Calculated properties

According to rev-vdW-DF2, PtMo2Se2Te4 (P-6m2) (+2% biaxial strain in the (0001) plane) has a density of states within about 0.2 eV of the Fermi level of 0.394 states/eV per atom, an energy relative to the unstrained cell of 7.217 meV/atom and a mean in-plane stress, positive in tension of 2.339 GPa.
As measured, unstrained MnCo2Sn (Fm-3m) has a saturation moment per atom of 1.258 μB (5 K, SQUID magnetometry). According to DFT-r2SCAN, Heusler MnCo₂Sn ([110] axis strained uniaxially by +2%) has a net magnetic moment of 1.31 μB/atom.
At the SOGGA level, MnFe₃PtNi (Pmm2, No. 25) (at 7.5 gigapascals) (remark: doubtful) shows a net magnetic moment of 0.93 μB/atom.
At the DFT-r2SCAN level, Au₅Al₃ (Cmmm, No. 65) shows a formation energy of -0.25 eV/atom.
According to SCAN+rVV10, NiAgPd₂Sn₂ (P3m1, No. 156) (remark: doubtful: it includes the strain energy of another functional's geometry) has a formation energy of -0.28 eV/atom.
According to DFT-r2SCAN, ordered In₂.₅Al₀.₅N₂As (P3m1, No. 156) has a volume of 18.3 Å³/atom.
According to r²SCAN+rVV10, Si₆C₅Sn (P3m1, No. 156) has a lattice constant a of 2.937 Å, a lattice constant c of 20.39 Å, a density of 3.785 g/cm³, a mean distance to the nearest neighbour of 1.917 Å, a shortest distance from Sn to its first shell of neighbours of 2.699 Å and a longest distance from Sn to its first shell of neighbours of 2.937 Å.
According to DFT-HSE06, CrZn (Pm-3m) has a largest spin moment on one atom of 3.784 μB.